Computed values

Within r²SCAN+rVV10, CrWO4 in C2/m is found to have a largest atomic moment of 2.33 μB, a magnetisation of 0.00 T and a lead of parallel spins over the best other order of -39 meV per magnetic atom.
Within DFT-PBE, BaAgAs in P63/mmc is found to have a density of 6.25 g/cm³, an energy above competing phases of -89 meV/atom, a cohesive energy of 3.27 eV/atom and a states at Fermi level of 0.00 per eV per atom.
CuNb₂CS₂ in P3m1 was studied in DFT-r2SCAN, where its volume equals 14.7 Å³/atom.
Within DFT-r2SCAN, CaRh₃B₂ in P6/mmm is found to have a bulk modulus of 207 GPa, a shear modulus of 112 GPa and a Young's modulus of 284 GPa.
Within DFT-PBE, Tm₃Pd₃Ge₂Si in P-62m is found to have a formation energy of -0.97 eV/atom.
potassium tetrafluorobromate in I4/mcm was studied in DFT-PBE, where its formation energy equals -1.67 eV/atom. In experiments on it, the formation enthalpy is -967.4 kJ/mol (quoted from Shagalov's 2010 dissertation).
vanadium borate in C2/c was studied in DFT-PBE, where its magnetic moment equals 0.00 μB/atom. Experiment gives VBO3 (R-3c) a net moment of 0.362 μB/atom (from static magnetisation).
Within r²SCAN+U, Cs3NiO2(O2)2 in P-1 is found to have a volume of 22.9 Å³/atom.
Within r²SCAN+rVV10, V(OH)Cl·2H₂O in Cm is found to have a largest atomic moment of 2.19 μB, a magnetisation of 0.00 T and a lead of parallel spins over the best other order of -27.8 meV per magnetic atom.
Mn₂PtAl₂ in Cmmm was studied in r²SCAN+rVV10, where its formation energy equals -0.58 eV/atom.
Rb₉V₂P₄F₅ in Cmme was studied in DFT-r2SCAN, where its density equals 3.19 g/cm³, its energy above competing phases equals 29 meV/atom, its cohesive energy equals 3.41 eV/atom and its states at Fermi level equals 0.03 per eV per atom.
Within DFT-r2SCAN, TbCuSi in P63/mmc is found to have a density of 7.43 g/cm³, an energy above competing phases of -71 meV/atom and a states at Fermi level of 0.39 per eV per atom.
Within DFT-PBE, zirconium monoboride in R-3m is found to have a formation energy of -0.73 eV/atom.
Within r²SCAN+U+rVV10, TiCl2 in Fd-3m is found to have a calculated least direct gap of 2.00 eV.
Within r²SCAN+rVV10, Ba3LaAcSb2Se3 in R3m is found to have a magnetic moment of 0.00 μB/atom.
Within DFT-PBE, PbReO₄Cl in Pmn2₁ is found to have a formation energy of -1.55 eV/atom.